BaCa(HPO4)2 (P21/c): calculated and measured properties

Volume
- calculated, DFT (r2SCAN): 12 Å³/atom
- lab: 11.91 Å³/atom (293 K, diffraction)